First-principles data

## tetragonal AgMg2Pt (space group P4/mmm, #123)
HSE06 results
atomic volume: 17 Å3/atom

## B-O5V2, [001]–[010] shear strain: +3%
r2SCAN results
E_strain: 1.163 meV per atom
shearing stress: 1.252 GPa

## tetragonal MgNb2Ni3 (space group P4/mmm, #123), +0.8% isotropic strain within the (001) plane
HSEsol results
remark: without LO-TO splitting
highest optical phonon frequency at Γ: 291 cm^-1

## monoclinic Ca4Mg2SSe5 (space group C2/m, #12)
GW (G₀W₀@HSE06) results
calculated electronic band gap: 4.1 eV

## tetragonal AsLiSr (space group P4/nmm, #129)
r2SCAN+SOC results
formation energy per atom: -1.2 eV/atom

## tetragonal PdTiZr (space group P4/mmm, #123)
SevenNet-l3i5 (machine-learned potential) results
G_H: 31.96 GPa
Hill-averaged Young's modulus: 88.85 GPa
elastic stiffness c11: 173.1 GPa
elastic stiffness c12: 119.7 GPa
elastic stiffness c13: 119.7 GPa
elastic stiffness c33: 152.4 GPa

## tetragonal FeGa2Te4 (space group P-42m, #111), -3.6% [001] uniaxial strain, lateral dimensions fixed
PET-OMat-S (machine-learned potential) results
remark: not the ground state
E_strain: 4.868 meV per atom
uniaxial stress (+ tensile, − compressive): -1.484 GPa

## trigonal AgCuPd (space group P3m1, #156)
PBEsol results
direction-averaged resistivity scaling figure of merit (ρ_0λ): 8.926 10⁻¹⁶ Ω m²
basal-plane ρλ: 7.993 10⁻¹⁶ Ω m²
product of resistivity and electron mean free path along the c direction: 11.64 10⁻¹⁶ Ω m²
ν_VRH: 0.347
isotropic aggregate V_P: 4.640 km/s
speed of sound (shear waves, polycrystal): 2.247 km/s

## rhombohedral BeHg3S3Te (space group R3m, #160)
HSE06 results
formation energy per atom: -0.4 eV/atom

## orthorhombic AgAuIn2Te4 (space group Fmm2, #42)
mBEEF results
hole effective mass (harmonic mean over directions): 0.628 m_e

## hexagonal SiSn (space group P63mc, #186)
GFN1-xTB (tight binding) results
lowest ω_opt(Γ) (< 0 if imaginary): 26.23 cm^-1

## rhombohedral Au3Cu2Sn (space group R32, #155)
PET-OMat-S (machine-learned potential) results
remark: without LO-TO splitting
highest optical phonon frequency at Γ: 208 cm^-1

## monoclinic AgAsCl6K (space group C2, #5)
WC results
remark: doubtful: the average over energy may be far from the value at the Fermi level itself, and can even change the other way
average DOS within approximately ±0.2 eV of the Fermi level: 0.579 states/eV per atom

## wurtzite InSb, -0.75% uniaxial strain parallel to [0001]
LDA results
remark: without LO-TO splitting
highest optical phonon frequency at Γ: 183 cm^-1
measured: unstrained InSb (F-43m): highest zone-centre phonon = 184.8 cm⁻¹

## LiLa2CuO2S2 (space group P-4m2)
PBEsol+D3 results
atomic volume: 16 Å3/atom

## MnCoP4 (space group P2/m), on the lattice of MnRuP4
AM05 results
net spin moment: 0.1 μB/atom